DFT results

Within r2SCAN, LaPdPt3B (space group P6/mmm, hexagonal) is found to have a calculated band gap of 0.00 eV.
Within r2SCAN, W24Mo7Sb (space group Fm-3m) is found to have a net magnetic moment of 0.00 μB/atom.
Within r2SCAN, Ca2AgGa7(112) (space group P-4m2, tetragonal) is found to have a work function of 4.00 eV.
Within r2SCAN, NiCu5 (space group P-3m1, trigonal) is found to have a mean surface energy of the equilibrium shape of 1.717 J/m², a flatness of the equilibrium shape of 1.06, an elongation of the equilibrium shape of 1, a sphericity of the equilibrium shape of 0.92 and a formation energy of a 5 nm particle of 0.168 eV per atom.
CsAlSiO4 (space group Pnma, orthorhombic) was studied in r2SCAN, where its volume equals 16.4 Å³/atom. Measurements on CsAlSiO4 (Pna21) find a volume of 16.22 Å³/atom (diffraction).
Cs7CaHg4Ge4Te16 (space group P1) was studied in HSEsol, where its calculated band gap equals 0.00 eV.
BaSr2I6 (space group C2/c, monoclinic) was studied in HSE06, where its calculated band gap equals 4.94 eV.
Within rev-vdW-DF2, orthorhombic PdS2 is found to have a density of 4.93 g/cm³, an energy above competing phases of -27 meV/atom and a states at Fermi level of 0.07 per eV per atom. As measured, PdS2 (Pbca) has a density of 4.71 g/cm³ (orthorhombic).
Within r2SCAN, CaYIn6 (space group P4/mmm) is found to have a formation energy of -0.47 eV/atom.
Within r²SCAN, against HSE06's band edges, a lithium dopant on a magnesium site (Li_{Mg}) in ilmenite MgSnO3 is found to have a defect's deepest level, from the nearer band edge of 1.41 eV and a defect's acceptor level, above the valence-band top of 1.41 eV.
LiPdCu(10-10) (space group P3m1, trigonal) was studied in r2SCAN, where its surface energy equals 1.23 J/m2.
Within r²SCAN+rVV10, CuInSnS4 (space group Imma) is found to have a volume of 20.5 Å³/atom.
Within r2SCAN, Al2C (space group P63/mmc) is found to have a calculated least direct gap of 0.87 eV.
Within r2SCAN, a neutral vacant magnesium site (Va_{Mg}) in Mg2ZnTe3 (space group Cc, monoclinic) (magnesium-rich environment) is found to have a formation energy of 4.11 eV.
Within HSE06, Ba5In2I2 (space group Cmce) is found to have a calculated least direct gap of 0.19 eV and a calculated band gap with spin-orbit coupling of 0.17 eV.
Zr4BN3 (space group Pm-3m) was studied in r2SCAN, where its elongation of the equilibrium shape equals 1, its flatness of the equilibrium shape equals 1, its share of the equilibrium shape on its main form of face equals 100 %, its mean surface energy of the equilibrium shape equals 1.56 J/m², its formation energy of a 5 nm particle equals -1.482 eV per atom and its sphericity of the equilibrium shape equals 0.81.